First-principles data

ZnGeBr6 (R3), sheet, 5 layers
functional: PET-MAD-S 1.6+D3(BJ) (machine-learned potential)
cleaving energy: 0.2 J/m2

Zn (Fm-3m), (001) surface, 3.8 Å film
functional: GGA-PBE
remark: doubtful: the k-mesh, or the interpolation on it, may be too coarse
electronic DOS in a window of about ±0.2 eV centered on the Fermi energy: 0.518 states/eV per atom

W2Cr5 (110) (C2/m), 4.0 Å thick film
functional: GGA-PBE
remark: doubtful
theoretical band gap: 0.0 eV

Pt6SiGe2 (P-6)
functional: r²SCAN
mass density: 16.29 g/cm³
⟨d_NN⟩: 2.466 Å
lattice parameter a: 6.643 Å
unit-cell parameter c: 3.586 Å
avg. distance from Si to its 3 NNs: 2.391 Å
avg. distance from Ge to its 3 NNs: 2.483 Å

MgGeSi2O6 (R3)
functional: HSE06@PBE
theoretical direct gap E_g,dir: 4.601 eV

LiMg2 (0001) (P63/mmc), 15.1 Å thick film
functional: GGA-PBE
⟨d_NN⟩: 3.087 Å
vertical distance between the film's topmost and bottommost nuclei: 12.69 Å
shortest interatomic distance: 3.068 Å

SnSi3 (R3m), (11-20) surface, 6.1 Å film, hydrogen-capped
functional: GGA-PBEsol
EA: 3.3 eV

Si-I (110), slab thickness 5.8 Å, H-passivated
functional: SCAN
EA: 3.3 eV

Al6As5P (Cm)
functional: GFN1-xTB (tight binding)
V/N: 22 Å^3/atom

Hf4Se3S5 (Cm), 2D slab, 1-layer slab
functional: LDA
EA: 5.5 eV

MgCd2ZnTe4 (I-4)
functional: GGA-PBE
V/N: 34 Å^3/atom

murashkoite (FeP), Se incorporated on the P sublattice, (001)-oriented, in-plane biaxial strain of +4.5%, 1 of 16 sites doped
functional: PET-OMat-S (machine-learned potential)
ΔE_sub: 1.2 eV

TaSnSe4 (P2/m), 2D slab, 1-layer slab
functional: PBE+D3(BJ)
electronic DOS in a window of about ±0.2 eV centered on the Fermi energy: 0.425 states/eV per atom

In2AsSb (11-20) (P3m1), 8.9 Å thick film
functional: GGA-PBEsol
ionisation energy: 4.9 eV

4H-ZnS (10-10), 10.0 Å thick film
functional: HSEsol
theoretical band gap: 2.9 eV
lab value: bulk ZnS (4H, P63mc): band gap = 3.85 eV

Pt3Ag2 (C2/m), Cd incorporated on the Ag sublattice, 25% Cd doping
functional: TPSS
electronic DOS in a window of about ±0.4 eV centered on the Fermi energy: 0.738 states/eV per atom

Pb4HfTiSn2O12 (I4mm)
functional: GGA-PBEsol
V/N: 13 Å^3/atom

TiSn3S7Se (Cm), neutral Sn vacancy (next to 6 S), pure-element reservoirs, 24-atom supercell
functional: PET-OMAD-S+D3(BJ) (machine-learned potential)
energy of formation: 2.8 eV

Cu2InAlO4 (P-3m1), (11-20) surface, 4.6 Å film
functional: PBEsol+U
EA: 4.2 eV

In3Ga3Se4Te2 (Cm)
functional: PET-MAD-S 1.6+D3(BJ) (machine-learned potential)
remark: without LO-TO splitting
top zone-centre optical mode: 292 cm-1

WN (P63mc)
functional: GGA-PBE
lattice parameter a: 2.918 Å
unit-cell parameter c: 6.459 Å
mass density: 13.79 g/cm³
⟨d_NN⟩: 2.005 Å
shortest interatomic distance: 2.005 Å
lab value: WN (hexagonal, P-6m2): density = 15940 kg/m³, or 15.94 g/cm³

Sr3CrN3 (0001) (P63/m), 10.4 Å thick film
functional: r²SCAN
surface energy σ: 0.7 J/m2

GaAlP2 (11-20) (R3m), 3.9 Å thick film
functional: HSE06@PBE
ionisation energy: 6.3 eV

Al5PAs4 (R3m)
functional: GGA-PBE
isotropic aggregate V_S: 3.499 km/s
Debye temperature Θ_D from the average sound velocity: 407.0 K

GaAlN2 (P3m1)
functional: GGA-PBEsol
theoretical band gap: 2.8 eV

NaI (Fm-3m)
functional: GGA-PBEsol
V/N: 33 Å^3/atom
lab value: volume = 33.90 Å³/atom (diffraction)

ScGa2Al3N6 (Cm)
functional: GGA-PBE
m_h* (harmonic average over directions): 3.042 m0

MgHgSeTe (11-20) (P3m1), 6.7 Å thick film
functional: revTPSS
ionisation energy: 5.7 eV

GeSiO4 (P21), neutral Si vacancy, 24-site supercell
functional: HSE06@PBE
theoretical energy of the lowest unoccupied state relative to the highest occupied state: 2.443 eV
cell spin magnetic moment: 4 μB
largest atomic spin magnetic moment: 0.592 μB

ThSb, (001)-oriented slab, thickness ~13 Å, Sn replacing the outermost Sb atoms
functional: r2SCAN+rVV10
electronic DOS in a window of about ±0.2 eV centered on the Fermi energy: 0.621 states/eV per atom

TaNbW2 (C2/c), (001) surface, 4.6 Å film
functional: GGA-PBE
electronic DOS in a window of about ±0.2 eV centered on the Fermi energy: 1.310 states/eV per atom

Sc3InGa2N6 (Cm), O incorporated on the N sublattice (next to 1 Ga and 5 Sc), substituted fraction x = 1/12
functional: MACE-MPA-0 (machine-learned potential)
ΔE_sub: -3.0 eV